r2SCAN run on vacancy-ordered double perovskite K2SnBr6 (space group Fm-3m, #225) finished: bulk elastic modulus = 14 GPa [expt.: K2SnBr6 (phase not stated): bulk modulus 12.5 GPa]
an independent-particle absorption spectrum (r²SCAN+rVV10, shifted to G0W0's gap) run on BaHfSe3 (space group Pnma), gap: G0W0, wavelength: 589, thickness: 500 finished: theoretical energy of the absorption threshold above the fundamental gap = 0.55 eV, n at 589 nm = 2.94, double refraction for 589 nm light = 0.303
r2SCAN run on Fe2Te3Se (space group R-3) finished: maximum atomic magnetic moment μ_max = 3.15 μB, abs((N_↑ − N_↓)/(N_↑ + N_↓)) at E_F = 10 %, energy advantage of parallel spin alignment over the best alternative arrangement = -32 meV per magnetic atom
r2SCAN run on Y2NiBC2 (space group P4/nmm) finished: formation energy per atom = -0.44 eV atom⁻¹
r²SCAN+rVV10 run on Cs2RbCuO2 (space group P4_2/mnm, #136) finished: magnetic moment = 0.00 μB/atom
r²SCAN+U run on MnNb2O6 (space group P4_2/mnm, #136) finished: theoretical smallest valence-to-conduction band separation at the same k-point = 1.63 eV
r²SCAN+U run on MnTcCl6 (space group P312, #149) finished: maximum atomic magnetic moment μ_max = 4.46 μB, J_s = 0.00 T, energy advantage of parallel spin alignment over the best alternative arrangement = -16 meV per magnetic atom
r2SCAN run on Gd4PdO7 (space group C2/m, #12) finished: mass per unit volume = 8.53 g/cm^3, energy above the lowest-energy combination of other phases = 49 meV per atom, E_coh = 6.50 eV atom⁻¹
r²SCAN+rVV10 run on BaAg2As2 (space group I4/mmm, #139) finished: formation energy per atom = -0.59 eV atom⁻¹
r2SCAN run on KNaC2 (space group P6_3/mmc, #194) finished: formation energy per atom = 0.14 eV atom⁻¹
r2SCAN run on RbHfF5 (space group P4/mmm, #123) finished: theoretical VBM–CBM gap = 7.23 eV
r²SCAN+rVV10 run on BaTaO2F3 (space group P4/nmm, #129) finished: bulk elastic modulus = 84 GPa
r2SCAN run on Rb2IrO4 (space group I4/mmm, #139) finished: bulk elastic modulus = 67 GPa
r²SCAN+rVV10 run on Cs2LiLaBr6 (space group R-3m, #166) finished: mass per unit volume = 4.19 g/cm^3, energy above the lowest-energy combination of other phases = 26 meV per atom, E_coh = 3.73 eV atom⁻¹ [expt.: Cs2LiLaBr6 (elpasolite, Fm-3m): density 4.1 g/cm³ (approximate value, Ce-doped)]
r²SCAN+rVV10 run on BOF (space group Pnma) finished: formation energy per atom = -2.78 eV atom⁻¹ [expt.: B3O3F3 (phase not stated): formation enthalpy -2454 kJ/mol (298.15 K, solution calorimetry)]
optB86b-vdW run on Si(BO3)Cl (space group R-3, #148) finished: formation energy per atom = -2.37 eV atom⁻¹
r2SCAN run on Pa3Ni2S2 (space group R-3m, #166) finished: formation energy per atom = -1.06 eV atom⁻¹
r2SCAN run on Li2MgCd (space group F-43m) finished: magnetic moment = 0.00 μB/atom
r²SCAN+D4 run on OH2Cl (space group Cm, #8) finished: volume per atom = 17.2 Å^3/atom
r2SCAN run on YGe2 (space group I41/amd) finished: magnetic moment = 0.00 μB/atom
r2SCAN run on SrPt3Ga2 (space group P6/mmm, #191) finished: theoretical VBM–CBM gap = 0.00 eV
r²SCAN+U run on FeScO3 (space group Pm-3m, #221) finished: magnetic moment = 0.00 μB/atom
r2SCAN run on LuMgPt2 (space group Fm-3m, #225) finished: bulk elastic modulus = 129 GPa
PBE run on AgBaYTe3 (space group Cmcm) finished: volume per atom = 32.9 Å^3/atom [expt.: volume 31.42 Å³/atom (diffraction)]
r2SCAN run on TaWB2 (space group Amm2, #38) finished: bulk elastic modulus = 330 GPa [expt.: Ta0.5W0.5B (alloy, Cmcm): bulk modulus 337 GPa (radial X-ray diffraction in a diamond-anvil cell)]
r2SCAN run on MnGeTe2 (space group R-3m, #166) finished: maximum atomic magnetic moment μ_max = 4.42 μB, J_s = 0.00 T, energy advantage of parallel spin alignment over the best alternative arrangement = -30 meV per magnetic atom
r²SCAN+rVV10 run on elpasolite Cs2NaLaCl6 (space group Fm-3m) finished: mass per unit volume = 3.29 g/cm^3, energy above the lowest-energy combination of other phases = 17 meV per atom, E_coh = 4.01 eV atom⁻¹ [expt.: Cs2NaLaCl6 (elpasolite, Fm-3m): density 3.26 g/cm³ (single crystal, Ce-doped)]
r2SCAN run on Ac3Pt5Si (space group P-62m, #189) finished: mismatch between the occupied parts of the Pt d band and the copper d band = 0.19 eV
HSE06 run on alpha-Se2Br2 finished: theoretical smallest valence-to-conduction band separation at the same k-point = 2.65 eV
r²SCAN+U run on UO2Cl2 (space group Pnma, #62) finished: volume per atom = 21.6 Å^3/atom [expt.: volume 20.99 Å³/atom (diffraction)]
r2SCAN run on Ho2Cu3AuSi4 (space group P-4m2) finished: formation energy per atom = -0.62 eV atom⁻¹
r²SCAN+U run on Rb3Co4O8 (space group C2, #5) finished: mass per unit volume = 3.96 g/cm^3, energy above the lowest-energy combination of other phases = 62 meV per atom